First-principles data

At the HSE06 level, 4H-PbI2 [P63mc] shows a computed minimum direct band gap of 2.839 eV. In experiments on PbI2 (P63mc), the band gap is 2.54 eV (nanostructure, 6 nm, 4 K, band-edge exciton photoluminescence peak wavelength).
According to PBE0@PBE, trigonal Al5 B1 N6 [P3m1] (at 10 gigapascals) has a computed minimum direct band gap of 6.676 eV.
At the HSEsol level, B2NP [P-6m2] shows a computed minimum direct band gap of 0.759 eV.
At the HSEsol level, cubic perovskite lead metastannate [Pm-3m] shows a computed minimum direct band gap of 4.071 eV. Experiment gives PbSnO3 (Fd-3m) a band gap of 2.8 eV (powder, UV-vis diffuse reflectance).
According to PBE0@PBE, tetragonal ordered CdS0.5Se0.5 [P-4m2] has a computed minimum direct band gap of 2.377 eV.
At the HSE03 level, rhombohedral ordered In0.75Al0.25N [R3m] shows a computed minimum direct band gap of 0.803 eV.
At the GW (G0W0@PBE) level, zincblende zinc monoxide shows a computed minimum direct band gap of 1.498 eV. Measurements on it find a band gap of 3.27 eV (zinc blende).
At the HSE06 level, ReO3-type tungstia shows a computed minimum direct band gap of 2.691 eV. In the lab, WO3 (P21/c) shows a smallest direct gap of 3.5 eV (direct optical gap, photoelectrochemical).
According to GW (G0W0@PBE), Cu2O [Pn-3m] (+1.5% biaxial strain in the (001) plane, other dimensions held) has a computed minimum direct band gap of 1.276 eV. Experiment gives unstrained Cu2O (Pn-3m) a band gap of 2.17 eV.
At the AM05 level, Cu2InGaO4 [C2/m] shows a computed minimum direct band gap of 0.768 eV.
According to HSE06, monoclinic As1 Mg1 O6 V1 [Cm] (at 3 gigapascals) has a computed minimum direct band gap of 3.858 eV.
At the rev-vdW-DF2 level, YGe2SbTe5 [P3m1] (on the lattice of ScGe2SbTe5) shows a computed minimum direct band gap of 0.454 eV.
At the HSE06@PBE level, orthorhombic Cl1 N1 Tl2 [Pmn2_1] shows a computed minimum direct band gap of 1.440 eV.
According to GGA-PBEsol, monoclinic AlNbO4 [C2/m] (+1.8% shear strain between [001] and [010]) has a computed minimum direct band gap of 3.910 eV.
At the GW (G0W0@LDA) level, rhombohedral Cl2 I1 Li1 [R-3m] (at 4.5 gigapascals) shows a computed minimum direct band gap of 3.559 eV.
At the HSE06@PBE level, orthorhombic C1 Cs1 N1 S1 [Pnma] ([010]–[001] shear strain: +3.6%) shows a computed minimum direct band gap of 5.350 eV.